Cs<sub>2</sub>PbTe<sub>2</sub> in Ibam, +2.4% biaxial strain parallel to (001) by HSE06 hybrid DFT => lattice parameter a 8.663 Å, lattice parameter b 16.00 Å, lattice parameter c 7.738 Å, density 4.509 g/cm^3, mean NN distance 3.488 Å, shortest bond length from Te to its first coordination sphere 3.165 Å
BaLa<sub>2</sub>SnO<sub>6</sub> in R-3 by DSH => calculated lowest direct bandgap 6.779 eV
In<sub>4</sub>NSb<sub>3</sub> in I222, under an applied pressure of 4 GPa by MS-PBEl (remark: doubtful: the k-mesh, or the interpolation on it, may be too coarse) => density of electronic states g(E) within roughly 0.2 eV on either side of the Fermi level 0.456 states/eV per atom
Ti<sub>3</sub>Ga<sub>4</sub> in Immm, under uniaxial strain of +1% in the [100] direction by r2SCAN meta-GGA => longest center-to-vertex distance in the Ga coordination polyhedron 3.101 Å, average Poisson strain -0.261 %
Ti<sub>6</sub>CSb in R-3 by PBEsol+DMFT => maximum dynamically screened moment of a d shell in the paramagnetic state 0.121 μ_B, largest equal-time local magnetic moment of any d shell 1.639 μ_B, mass enhancement m*/m 1.203
Pb3Cd3S2Te4 in P4mm by PET-OMat-S (machine-learned potential) => E<sub>f</sub> -0.34 eV atom⁻¹
Lu<sub>3</sub>RuGa<sub>2</sub>Zn<sub>3</sub> in P-62m by SOGGA => E<sub>f</sub> -0.41 eV atom⁻¹
MoCo<sub>3</sub>Si<sub>4</sub> in R3 by MS-PBEl => V/N 11.8 Å^3/atom
C<sub>18</sub>H<sub>8</sub>N<sub>4</sub>O<sub>2</sub> in C2/m, under an applied pressure of 1 GPa by rVV10 => V/N 9.1 Å^3/atom; vs experimental value: C18H8N4O2 (C2/m) at ambient pressure: volume = 10.04 Å³/atom (296 K, diffraction)
PbVO<sub>3</sub> in P2<sub>1</sub>/m, spins antiparallel between neighbouring (010) planes by ωB97X => calculated E<sub>g</sub> 8.17 eV
C<sub>26</sub>H<sub>10</sub>N<sub>4</sub> in P-1, under an applied pressure of 2 GPa by PET-OMat-S+D3(BJ) (machine-learned potential) => V/N 9.6 Å^3/atom; vs experimental value: C26H10N4 (P-1) at ambient pressure: volume = 12.45 Å³/atom (100 K, diffraction)
CuFeBr<sub>2</sub>I<sub>2</sub> in P1, +2% biaxial strain parallel to (010) by SCAN0 => net magnetic moment μ 0.00 Bohr magnetons per atom
TaW<sub>3</sub>Mo<sub>4</sub>Ru<sub>4</sub>Pt<sub>4</sub> in Immm, -4.5% biaxial (001) strain at constant perpendicular cell length by HSE06 hybrid DFT => density of electronic states g(E) within roughly 0.4 eV on either side of the Fermi level 0.450 states/eV per atom, E(ε) − E(0) 157.6 meV/atom, average in-plane normal stress (+ tensile, − compressive) -41.94 GPa
HfTa<sub>3</sub>Zr<sub>4</sub> in Cmmm by HSE06 hybrid DFT => calculated E<sub>g</sub> 0.00 eV
LiPO<sub>2</sub> in P2<sub>1</sub>/m by r2SCAN+D3(BJ) => E<sub>f</sub> -1.96 eV atom⁻¹
Cs<sub>2</sub>NaMnH<sub>6</sub> in P-3m1, -3% biaxial strain parallel to (0001) by HSE06 hybrid DFT => largest single-site spin moment (m<sub>max</sub>) 2.142 μ_B
Y<sub>4</sub>AlIn<sub>3</sub>O<sub>12</sub> in P-1 by DFT (PBEsol) => calculated E<sub>g</sub> 3.15 eV
Sn<sub>2</sub>Ge<sub>5</sub>Te<sub>7</sub> in R-3m by PET-OMAD-S (machine-learned potential) => V/N 27.1 Å^3/atom
NbW<sub>2</sub>Re<sub>4</sub> in I4mm by r2SCAN+rVV10 => density of electronic states g(E) within roughly 0.2 eV on either side of the Fermi level 0.765 states/eV per atom
RhTeCl in C2/m by HSE06+D3 => shortest bond length from Cl to its first coordination sphere 2.503 Å, longest center-to-vertex distance in the Cl coordination polyhedron 2.519 Å
Sr<sub>4</sub>Al<sub>5</sub>Sn in Amm2 by HSE06 hybrid DFT => density of electronic states g(E) within roughly 0.2 eV on either side of the Fermi level 0.317 states/eV per atom
CrPd<sub>2</sub>O<sub>6</sub> in C2/m, non-spin-polarized by r2SCAN+rVV10 => V/N 11.1 Å^3/atom
In<sub>5</sub>Ga<sub>3</sub>Se<sub>7</sub>S in P3m1 by r2SCAN+D3(BJ) => calculated lowest direct bandgap 0.885 eV
Ca<sub>3</sub>TaO<sub>6</sub> in C2/m by AM05 => density of electronic states g(E) within roughly 0.2 eV on either side of the Fermi level 0.945 states/eV per atom
TaFeB in Cmcm, under an applied pressure of 8 GPa by r2SCAN meta-GGA => net magnetic moment μ 0.70 Bohr magnetons per atom
C<sub>2</sub>H<sub>7</sub>N<sub>3</sub>S<sub>2</sub> in P-1 by r2SCAN meta-GGA => calculated E<sub>g</sub> 1.66 eV
C<sub>4</sub>H<sub>10</sub>N<sub>2</sub>O<sub>4</sub> in P2<sub>1</sub>2<sub>1</sub>2<sub>1</sub>, -1.5% biaxial (001) strain at constant perpendicular cell length by EV93 => m<sub>e</sub>* 3.37 m0
ordered GaTe₀.₂₅Se₀.₂₅S₀.₅, nanosheet, uniaxially strained by +0.75% along a shortest lattice vector by HSE06+D3(BJ) (remark: doubtful) => IP 6.11 eV
Lu<sub>2</sub>MnIr<sub>4</sub>As<sub>3</sub> in P-4m2, same cell size and shape as La<sub>2</sub>MnIr<sub>4</sub>As<sub>3</sub> by DFT (PBEsol) => net magnetic moment μ 0.21 Bohr magnetons per atom
Ir<sub>4</sub>Fe in C2/m, under an applied pressure of 8 GPa by CHGNet 0.3.0 (machine-learned potential) => V/N 13.5 Å^3/atom
mu-Ta<sub>7</sub>Co<sub>6</sub>, -1% biaxial strain parallel to (0001) by r2SCAN meta-GGA => lattice parameter a 4.886 Å, lattice parameter c 26.23 Å, density 14.88 g/cm^3, mean NN distance 2.533 Å, shortest bond length from Co to its first coordination sphere 2.387 Å, longest center-to-vertex distance in the Co coordination polyhedron 2.982 Å
Ag<sub>2</sub>SbScSe<sub>4</sub> in Ama2 by MACE-MPA-0 (machine-learned potential) (remark: doubtful: it relaxed to a cell whose proportions differ from the given one's by over 8%) => V/N 29.3 Å^3/atom